We ran GW (G0W0 from r²SCAN) on Ag2O3 (Fdd2) and found that its calculated band gap is 1.30 eV. We ran r2SCAN on TaRu (P2/m) and found that its volume is 15.8 Å³ per atom. In the lab, TaRu (P4/mmm) shows a volume of 15.96 Å³/atom (diffraction).